Crystal, Space group, System, Functional, Remark, Result, expt.
YGaH₆, R3̄m, -, GAM, -, energy of formation 0.2 eV/atom, -
TiZrB₄, P6/mmm, -, DFT-PBEsol, -, elastic constant C33 462.7 GPa; elastic constant C44 268.3 GPa; Poisson's ratio (Hill average) 0.127; longitudinal speed of sound in a polycrystal 10.43 km/s; transverse speed of sound in a polycrystal 6.817 km/s; elastic Debye temperature 1060 K, -
half-Heusler TiCoAs, -, -, DFT (LDA), -, energy of formation -1.0 eV/atom, -
Hf2GaN, P63/mmc, -, DFT-PBEsol, -, volume 15 Å³/atom, -
Mg₂PtAuGa, C2/c, -, DFT-HSE06, -, calculated band gap 0.0 eV, -
MnCr₂Se₄, P1̄, (001) in-plane biaxial strain of -2%, DFT-HSE06, -, largest spin moment on one atom 4.340 μB, -
WC-type MoN, P-6m2, -, DFT-r2SCAN, -, volume 10 Å³/atom, MoN (P63mc): volume = 10.01 Å³/atom (diffraction)
V₂In, I4/mmm, "+3% [001] uniaxial strain, lateral dimensions fixed", DFT-r2SCAN, -, resistivity from phonons at 300 K (in the basal plane) 12.66 μΩ cm; resistivity from phonons at 300 K (along c) 86.26 μΩ cm; electron-phonon coupling constant λ 0.286; electrons' mean free path at 300 K 7.132 nm, -
CuZnGe, F-43m, -, rev-vdW-DF2, -, lowest optical phonon at the zone centre (negative if imaginary) 138.4 cm⁻¹, -
MgBi₄O₈, P1̄, (001) in-plane biaxial strain of +2%, DFT-HSE06, -, calculated band gap 1.9 eV, -
AuPt2Zn, I-4m2, -3% biaxial strain in the (001) plane, DFT-HSE06, without LO-TO splitting, top optical phonon 177 cm-1, -
MgNi₂P₂, I4/mmm, -, DFT-r2SCAN, -, resistivity from phonons at 300 K (in the basal plane) 21.03 μΩ cm; resistivity from phonons at 300 K (along c) 11.33 μΩ cm; electron-phonon coupling constant λ 0.360; electrons' mean free path at 300 K 7.489 nm, -
YZrTe, P4/nmm, using the ScZrTe cell parameters, DFT-HSE06, -, calculated band gap 0.0 eV, -
β-Ga2O3, C2/m, -, HSEsol, -, calculated band gap 4.1 eV, band gap = 4.6 eV (β)
Ru2Pt, I4/mmm, -, DFT-r2SCAN, -, energy of formation 0.0 eV/atom, -
Sr2PtAu, Amm2, -, RPA@r2SCAN, -, energy of formation -0.8 eV/atom, -
ScCuIn, P6₃/mmc, -, SevenNet-l3i5 (machine-learned potential), -, volume 19 Å³/atom, -
Ag2GeS2Te, Cmc21, +3% shear strain between [010] and [001], HLE16, -, calculated smallest direct gap 1.334 eV, -
ScHfAu₄, P4/mmm, -, PET-MAD-S 1.6 (machine-learned potential), -, shear modulus (Hill average) 42.85 GPa; Young's modulus (Hill average) 115.9 GPa; elastic constant C11 150.6 GPa; elastic constant C12 126.0 GPa; elastic constant C13 99.60 GPa; elastic constant C33 236.2 GPa, -
CsNaCdO2, C2/m, -, CAM-B3LYP, -, calculated band gap 5.6 eV, -
Be3ZnSe4, P-43m, -, r2SCAN+D3(BJ), -, highest zone-centre vibration of the computed cell 562.2 cm⁻¹; energy of mixing from ZnSe and BeSe in the F-43m structure 24.79 meV/atom, -
SrCaO₂, R3̄m, -, DFT-PBEsol, -, energy of formation -2.9 eV/atom, -
MgCd5S2Te4, P3m1, at 3 GPa, DFT-PBEsol, -, lowest optical phonon at the zone centre (negative if imaginary) 14.41 cm⁻¹, -
Sr2AuSb, Fm-3m, -, RPA@r2SCAN, -, energy of formation -1.0 eV/atom, -
B₂PSb, R3m, +1% [112̄0] uniaxial strain, DFT-HSE06, -, calculated band gap 0.8 eV, -
MgCd4SeTe4, Imm2, -, r2SCAN+SOC, -, calculated smallest direct gap 1.078 eV, -
Na2Ag2Br3I, C2, -, DFT-r2SCAN, -, hole mass (harmonic mean over directions) 1.538 m_e; highest zone-centre vibration of the computed cell 181.0 cm⁻¹; energy of mixing from Ag4Br3I and Na4Br3I in the I-42m structure 0.438 meV/atom, -
Ta₂Ni₃Rh, R3̄m, -, DFT-r2SCAN, "doubtful: the average over energy may be far from the value at the Fermi level itself, and can even change the other way", density of states within about 0.2 eV of the Fermi level 1.127 states/eV per atom, -
chalcopyrite copper gallium telluride, -, -3% [110] uniaxial strain, r2SCAN+SOC, -, calculated band gap 0.5 eV, "unstrained CuGaTe2 (chalcopyrite, I-42d): band gap = 1.24 eV"
ZnCdHgAsI₃, Pm, -, DFT-r2SCAN, -, density 5.410 g/cm³; mean distance to the nearest neighbour 2.600 Å; lattice constant a 7.407 Å; lattice constant b 4.546 Å; lattice constant c 7.603 Å; β of the conventional cell 90.40 °, -
WRh₄Al₃, P4/mmm, -, DFT-PBEsol, -, density of states within about 0.2 eV of the Fermi level 0.335 states/eV per atom; shear modulus (Hill average) 129.5 GPa; Young's modulus (Hill average) 328.9 GPa; elastic constant C11 422.8 GPa; elastic constant C12 128.9 GPa; elastic constant C13 174.4 GPa, -
InAl₂SbAs₂, Cm, -, DFT (LDA), -, calculated band gap 0.6 eV, -